Computed values

At the GFN1-xTB (tight binding) level, tetragonal titanium(II) sulfide (P4/nmm) (with the lattice vectors of ZrS) (remark: doubtful) shows a density of states within about 0.2 eV of the Fermi energy of 7.305 states/eV per atom, a ⟨vF⟩ of 0.375 10⁵ m/s, a G_Hill of 20.45 GPa, an E_Hill of 53.12 GPa, a Poisson's ratio (Voigt–Reuss–Hill average) of 0.299 and a polycrystalline longitudinal sound velocity of 4.644 km/s.
At the PBE level, rock-salt ZrC (Fm-3m) shows a density of states within about 0.2 eV of the Fermi energy of 0.151 states/eV per atom and a ⟨vF⟩ of 5.585 10⁵ m/s.
According to r²SCAN, rock-salt NbC (Fm-3m) (+0.8% biaxial strain in the (001) plane) has a density of states within about 0.2 eV of the Fermi energy of 0.360 states/eV per atom, a ⟨vF⟩ of 8.334 10⁵ m/s, an isotropically averaged Drude plasma energy of 7.591 eV, an in-plane Drude plasma frequency of 7.590 eV, an unscreened plasma frequency along c of 7.593 eV and a mean ρ0 × λ over crystal directions of 7.214 10⁻¹⁶ Ω m².
At the PBE level, orthorhombic MoAg (Pmma) (with the lattice vectors of MoIr) shows a density of states within about 0.2 eV of the Fermi energy of 0.708 states/eV per atom and a ⟨vF⟩ of 4.486 10⁵ m/s.
At the PBEsol level, rock-salt tantalum monocarbide (+1.2% [001] uniaxial strain) shows a density of states within about 0.2 eV of the Fermi energy of 0.314 states/eV per atom, a ⟨vF⟩ of 9.561 10⁵ m/s, an isotropically averaged Drude plasma energy of 8.239 eV, an in-plane Drude plasma frequency of 8.262 eV, an unscreened plasma frequency along c of 8.192 eV and a mean ρ0 × λ over crystal directions of 7.017 10⁻¹⁶ Ω m². Experimentally, unstrained TaC (Fm-3m) has a plasma energy of 7.9 eV (fit to optical phase data).
At the TPSS level, half-Heusler MgCuSn shows a density of states within about 0.2 eV of the Fermi energy of 0.338 states/eV per atom and a ⟨vF⟩ of 10.14 10⁵ m/s.
According to r2SCAN+D3(BJ), tetragonal Ta2AgAl5 (P4/mmm) (with the lattice vectors of Ta2CuAl5) has a density of states within about 0.2 eV of the Fermi energy of 0.479 states/eV per atom.
At the PBE level, aluminium (+1% [001] uniaxial strain) shows a density of states within about 0.2 eV of the Fermi energy of 0.413 states/eV per atom, a ⟨vF⟩ of 14.39 10⁵ m/s, an isotropically averaged Drude plasma energy of 12.42 eV, an in-plane Drude plasma frequency of 12.37 eV, an unscreened plasma frequency along c of 12.53 eV and a mean ρ0 × λ over crystal directions of 5.072 10⁻¹⁶ Ω m². Measurements on unstrained Al (Fm-3m) find a plasma energy of 12.3 eV (Drude fit to optical data), a plasma energy of 15.2 eV (from fit of measured dielectric function to free-electron model, optical), a plasma energy of 14.98 eV and a product of resistivity and mean free path of 7.6 10⁻¹⁶ Ω m² (single crystal, by Fuchs' model, residual resistivity against thickness).
At the PBEsol level, Ti2VCN2 (I4/mmm) shows a density of states within about 0.2 eV of the Fermi energy of 0.398 states/eV per atom, a G_Hill of 203.2 GPa, an E_Hill of 498.1 GPa, a C11 of 598.9 GPa, a C12 of 229.2 GPa and a C13 of 124.7 GPa.
At the r²SCAN level, rock-salt gallium(II) telluride shows a density of states within about 0.2 eV of the Fermi energy of 0.387 states/eV per atom, a ⟨vF⟩ of 11.58 10⁵ m/s, an isotropically averaged Drude plasma energy of 7.634 eV and a mean ρ0 × λ over crystal directions of 10.46 10⁻¹⁶ Ω m².
At the PBE level, WMo3 (P4/mmm) (remark: doubtful) shows a density of states within about 0.2 eV of the Fermi energy of 0.526 states/eV per atom.
According to PBEsol, elemental silver (shear strain of +3% between the [110] and [001] directions) has a density of states within about 0.2 eV of the Fermi energy of 0.262 states/eV per atom, a ⟨vF⟩ of 14.12 10⁵ m/s, an isotropically averaged Drude plasma energy of 9.203 eV, a mean ρ0 × λ over crystal directions of 8.356 10⁻¹⁶ Ω m² and a shearing stress of 1.117 GPa. As measured, unstrained Ag (Fm-3m) has a plasma energy of 9.2 eV (Drude plasma energy).
At the revPBE level, hexagonal LaPt5 (P6/mmm) shows a density of states within about 0.2 eV of the Fermi energy of 0.761 states/eV per atom.
At the r2SCAN+D3(BJ)-ATM level, hexagonal strontium digallide (P6/mmm) shows a density of states within about 0.2 eV of the Fermi energy of 0.392 states/eV per atom and a ⟨vF⟩ of 5.746 10⁵ m/s.
According to r²SCAN, PtCu3 (Pm-3m) (remark: doubtful) has a density of states within about 0.2 eV of the Fermi energy of 0.413 states/eV per atom and a ⟨vF⟩ of 5.681 10⁵ m/s.
According to SCAN, cubic ZrNi2Al (Fm-3m) (with the lattice vectors of ZrNi2Ga) has a density of states within about 0.2 eV of the Fermi energy of 0.741 states/eV per atom, a ⟨vF⟩ of 3.664 10⁵ m/s and a maximum spin magnetic moment on a single atom of 0.000 Bohr magnetons.
At the rSCAN level, cubic LiGa3 (Pm-3m) shows a density of states within about 0.2 eV of the Fermi energy of 0.314 states/eV per atom and a ⟨vF⟩ of 13.34 10⁵ m/s.
At the PBEsol level, fluorite-type scandium(II) hydride (Fm-3m) shows a density of states within about 0.2 eV of the Fermi energy of 0.233 states/eV per atom, a ⟨vF⟩ of 5.666 10⁵ m/s, a G_Hill of 70.11 GPa, an E_Hill of 171.3 GPa, a C11 of 175.2 GPa and a C12 of 66.46 GPa.
According to WC, delta′-niobium mononitride has a density of states within about 0.2 eV of the Fermi energy of 0.201 states/eV per atom and a ⟨vF⟩ of 4.722 10⁵ m/s.
According to PBEsol, tetragonal CuAl4 (I4/m) has a density of states within about 0.2 eV of the Fermi energy of 0.356 states/eV per atom, an isotropically averaged Drude plasma energy of 9.804 eV, an in-plane Drude plasma frequency of 9.416 eV, an unscreened plasma frequency along c of 10.54 eV, a mean ρ0 × λ over crystal directions of 6.837 10⁻¹⁶ Ω m² and a basal-plane ρλ of 7.410 10⁻¹⁶ Ω m².
According to PBEsol, LiNiBC (P4/nmm) (on the lattice of YNiBC) has a density of states within about 0.2 eV of the Fermi energy of 0.698 states/eV per atom.
According to r²SCAN, trigonal WMoB (P3m1) has a density of states within about 0.2 eV of the Fermi energy of 0.380 states/eV per atom, a ⟨vF⟩ of 6.107 10⁵ m/s, a G_Hill of 168.5 GPa, an E_Hill of 422.1 GPa, a C11 of 504.3 GPa and a C12 of 147.9 GPa.
At the LDA level, rhombohedral NaTiSe2 (R-3m) (with the lattice vectors of NaTiS2) shows a density of states within about 0.2 eV of the Fermi energy of 0.519 states/eV per atom and a ⟨vF⟩ of 3.674 10⁵ m/s.
At the PBE level, sederholmite (nickel(II) selenide) shows a density of states within about 0.2 eV of the Fermi energy of 0.667 states/eV per atom and a ⟨vF⟩ of 3.974 10⁵ m/s.
At the r²SCAN level, trigonal WMo2 (P-3m1) shows a density of states within about 0.2 eV of the Fermi energy of 0.502 states/eV per atom, a ⟨vF⟩ of 7.976 10⁵ m/s, an isotropically averaged Drude plasma energy of 7.896 eV, an in-plane Drude plasma frequency of 7.806 eV, an unscreened plasma frequency along c of 8.072 eV and a mean ρ0 × λ over crystal directions of 7.363 10⁻¹⁶ Ω m².
At the PBEsol level, orthorhombic VTaN2 (Imm2) (with the lattice vectors of VWN2) (remark: doubtful) shows a density of states within about 0.2 eV of the Fermi energy of 0.092 states/eV per atom.
At the r²SCAN level, MoRu2Al (Fm-3m) shows a density of states within about 0.2 eV of the Fermi energy of 0.910 states/eV per atom, a ⟨vF⟩ of 2.556 10⁵ m/s, a G_Hill of 97.80 GPa, an E_Hill of 260.9 GPa, a C11 of 356.8 GPa and a C12 of 214.7 GPa.
At the PBE+rVV10L level, fluorite-type platinum dialuminide (Fm-3m) shows a density of states within about 0.2 eV of the Fermi energy of 0.396 states/eV per atom, a ⟨vF⟩ of 9.876 10⁵ m/s, an isotropically averaged Drude plasma energy of 7.941 eV and a mean ρ0 × λ over crystal directions of 8.236 10⁻¹⁶ Ω m².
At the PBEsol level, tetragonal ordered Ta0.5Nb0.5 (P4/nmm) (with the lattice vectors of TaMo) shows a density of states within about 0.2 eV of the Fermi energy of 1.237 states/eV per atom, a ⟨vF⟩ of 5.506 10⁵ m/s, an isotropically averaged Drude plasma energy of 9.027 eV, an in-plane Drude plasma frequency of 8.976 eV, an unscreened plasma frequency along c of 9.129 eV and a mean ρ0 × λ over crystal directions of 4.151 10⁻¹⁶ Ω m².
At the LDA level, cubic yttrium hexaboride (Pm-3m) shows a density of states within about 0.2 eV of the Fermi energy of 0.118 states/eV per atom.
At the r²SCAN level, cubic LaAg (Pm-3m) shows a density of states within about 0.2 eV of the Fermi energy of 0.856 states/eV per atom, a ⟨vF⟩ of 5.292 10⁵ m/s, an isotropically averaged Drude plasma energy of 5.064 eV and a mean ρ0 × λ over crystal directions of 12.29 10⁻¹⁶ Ω m².
At the r²SCAN level, tetragonal ordered Ta0.5Nb0.5Ru (P4/mmm) shows a density of states within about 0.2 eV of the Fermi energy of 0.782 states/eV per atom, a ⟨vF⟩ of 4.345 10⁵ m/s, an isotropically averaged Drude plasma energy of 5.772 eV, an in-plane Drude plasma frequency of 5.876 eV, an unscreened plasma frequency along c of 5.560 eV and a mean ρ0 × λ over crystal directions of 7.987 10⁻¹⁶ Ω m².